With r2SCAN+D3(BJ), we obtain for Ti₂MoWSe₈ [P6̄m2] (2:2 superlattice) a V/N of 21 Å³/atom. Calculations on HfGeSi [F222] with PBE yield a V/N of 17 Å³/atom. Calculations on HfZrN2 [P-6m2] with PET-MAD-S 1.6 (machine-learned potential) yield a V/N of 12 Å³/atom. With r2SCAN, we obtain for RuIr [P4/mmm] (1:1 superlattice) a V/N of 14 Å³/atom. With PBE, we obtain for TaTiCo4Al2 [P4/mmm] (2 + 2 superlattice) a V/N of 13 Å³/atom. Calculations on Fe₆NiPt [P4/mmm] (1:1 superlattice) with PET-OMat-S (machine-learned potential) (remark: doubtful: it relaxed to a cell whose proportions differ from the given one's by over 8%) yield a V/N of 12 Å³/atom. With LDA, we obtain for Zn₄P₂IBr [P3m1] (1:1 superlattice) a V/N of 23 Å³/atom. Calculations on TiPtSi [F-43m] with MACE-MPA-0 (machine-learned potential) yield a V/N of 17 Å³/atom. Calculations on Li₂TeO₃ (lithium tellurite) [Cc] with LDA yield a V/N of 12 Å³/atom. In the lab, Li2TeO3 (C2/m) shows a volume of 27.53 Å³/atom (diffraction). With PET-OMAD-S (machine-learned potential), we obtain for Pd₂SiGe [P2₁/c] (2:2 superlattice) a V/N of 15 Å³/atom. Calculations on Ta₂N (ditantalum nitride) [R3̄m] with r2SCAN+rVV10 yield a V/N of 13 Å³/atom. Calculations on B1 magnesium telluride with PBE+D2 yield a V/N of 26 Å³/atom. Experiment gives MgTe (P63mc) a volume of 33.00 Å³/atom (diffraction). Calculations on W₂HfTiO₈ [Pmma] (2:2 superlattice) with PBE yield a V/N of 12 Å³/atom. With PBEsol, we obtain for MoWB₄ [P6̄m2] (2:2 superlattice) a V/N of 9 Å³/atom. With PBE, we obtain for FeCoPdNi [Pmmm] a V/N of 12 Å³/atom. With PBEsol, we obtain for Sn2GeSiO8 [Cmmm] a V/N of 10 Å³/atom. Calculations on eta-AuSn4 [Ccce] with PET-OMAD-S (machine-learned potential) yield a V/N of 25 Å³/atom. Experimentally, AuSn4 (Aea2) has a volume of 24.84 Å³/atom (diffraction). With r2SCAN, we obtain for InGaSb₂ [P3m1] (4:4 superlattice) a V/N of 32 Å³/atom. With PET-OMAD-S (machine-learned potential), we obtain for K₂PtC₂ [P3̄m1] a V/N of 23 Å³/atom. Calculations on YLuO3 [P-3m1] (2 + 2 superlattice) with MACE-MPA-0 (machine-learned potential) yield a V/N of 13 Å³/atom. Calculations on Si2SnGe [Pmm2] (1 + 1 superlattice) with MACE-MPA-0 (machine-learned potential) yield a V/N of 25 Å³/atom. With PBE, we obtain for tetragonal BTO [P4mm] a V/N of 13 Å³/atom. When BaTiO3 (P4mm) is measured, the volume is 12.86 Å³/atom (diffraction). With PBEsol, we obtain for PdNiSeTe [P3m1] a V/N of 18 Å³/atom. Calculations on HfMoN₂ [P6̄m2] with PET-MAD-S 1.6 (machine-learned potential) yield a V/N of 11 Å³/atom. Calculations on La4SbBi3 [Pm-3m] with PET-OMAD-S+D3(BJ) (machine-learned potential) yield a V/N of 34 Å³/atom. Calculations on wurtzite AlP [P63mc] with r2SCAN yield a V/N of 21 Å³/atom. With PET-MAD-S 1.6 (machine-learned potential), we obtain for InGaSbBi [R3m] (2 + 2 superlattice) a V/N of 34 Å³/atom. Calculations on SrCo2As2 [I4/mmm] with MACE-MPA-0 (machine-learned potential) yield a V/N of 18 Å³/atom. With PBEsol, we obtain for AlGaPAs [P4̄m2] (4:4 superlattice) a V/N of 21 Å³/atom. With rigid-ion Morse (force field), we obtain for SiGeO₄ [Pmma] (2:2 superlattice) a V/N of 19 Å³/atom. Calculations on SnGeS₂ [Cm] with CHGNet 0.3.0 (machine-learned potential) (remark: doubtful: it relaxed to a cell whose proportions differ from the given one's by over 8%) yield a V/N of 24 Å³/atom. Calculations on ZnCdS₂ [Pmmn] (2:2 superlattice) with PBE yield a V/N of 19 Å³/atom.